Simulation summary

Task: estimate the optB88-vdW result for NiCoV6 [Pm-3].
Answer: density of states within about 0.2 eV of the Fermi level 1.087 states/eV per atom

Task: estimate the PET-OMat-S (machine-learned potential) result for double perovskite OsLiBa2O6 (biaxially strained by -0.75% in the (111) plane).
Answer: energy relative to the unstrained cell 0.935 meV/atom and mean in-plane stress, positive in tension -1.438 GPa

Q: What does PBE+U give for Na2Ti7V2O19 [C2/m]?
A: The energy of formation is -3.14 eV/atom.

Task: estimate the DFT (PBEsol) result for nickel disilicide [Fm-3m] (-3% strain along the [001] axis, no transverse cell relaxation) (remark: without LO-TO splitting).
Answer: top optical phonon 375 cm-1

Q: What does DFT-LDA give for alpha-magnesium hydride [P42/mnm]?
A: The calculated smallest direct gap is 4.279 eV.

Measurements on Ge2Sb2SeTe4 (alloy, R-3m) find a band gap of 0.59 eV (film, FTIR reflectance and ellipsometry).
Q: What does HSEsol give for Ge2Sb2SeTe4 [Cm] (remark: doubtful: the gap is so narrow that the bands may be crossed or inverted)?
A: The calculated smallest direct gap is 0.105 eV.

Task: estimate the PBE+D3 result for CuAgS2 [P21/c] (biaxially strained by -2.4% in the (001) plane).
Answer: density of states within about 0.2 eV of the Fermi level 0.397 states/eV per atom

Task: estimate the DFT (PBE) result for SnZrPb2O6 [P4/mmm].
Answer: volume 14.4 Å³/atom

Q: What does DFT (PBE) give for cubic tungsten(VI) oxide (biaxially strained by +1% in the (110) plane) (remark: without LO-TO splitting)?
A: The top optical phonon is 570 cm-1.

Q: What does DFT (PBE) give for Ni2PtFe [P-6m2] (-1.2% [1-100] uniaxial strain)?
A: The calculated band gap is 0.00 eV.

Q: What does DFT (PBE) give for TaBiPI [P3m1]?
A: The density of states within about 0.4 eV of the Fermi level is 0.678 states/eV per atom.

Task: estimate the DFT (PBEsol) result for PtPdNi2Ge4 [Pm] (+2% biaxial strain in the (001) plane).
Answer: volume 14.8 Å³/atom